Calculated properties

compound, space group, experimental value, method, result
LaPt3(210) surface, Pm-3m, -, r2SCAN meta-GGA, γ_surf 1.18 J/m2
Nb2TeBr3, C2/m, -, r²SCAN+D4, V/N 26.7 Å^3/atom
Lu2MgGeO6, P21/c, -, HSE06 hybrid DFT, ΔEf -2.94 eV per atom
2H-LiNbS2, -, volume 15.49 Å³/atom (diffraction), r²SCAN+rVV10, V/N 15.7 Å^3/atom
TlSbTeO6, P-31c, -, r2SCAN meta-GGA, bulk modulus B 61 GPa
FeO(NO3), Pna21, -, r²SCAN+U+rVV10, net spin moment 0.00 μ_B/atom
MgGa2N2, R-3m, -, r2SCAN meta-GGA, V/N 11.6 Å^3/atom
LaCuTeS, P21/c, -, HSE06 hybrid DFT, computed energy band gap 1.05 eV
ordered ScSb0.25As0.75, Pm-3m, -, r²SCAN+rVV10, shear modulus of elasticity 56 GPa; Young's modulus E 138 GPa
ordered Ge0.0625Si0.9375C, Pmm2, -, DD-r²SCANH with spin-orbit coupling, computed energy band gap 2.52 eV
Cs2TeBrClF4, P21/c, -, r2SCAN meta-GGA, crystal density 3.72 g cm⁻³; signed distance to the hull of all other phases (positive above) 26 meV/atom; E_coh 3.33 eV per atom
Pb2Ta2O7, C2, -, r2SCAN meta-GGA, ΔEf -2.48 eV per atom
Cs8La10N2S17, Cm, -, r2SCAN meta-GGA, ΔEf -2.08 eV per atom
NaAl2SnP3, R3m, -, HSE06 hybrid DFT, computed minimum direct band gap 2.44 eV
Sr2MnGe3(PO4)6, P-1, -, r²SCANh, ΔEf -2.44 eV per atom
LiGaAlSbO6, Pna21, -, G0W0@r²SCAN, computed G₀W₀ gap 5.26 eV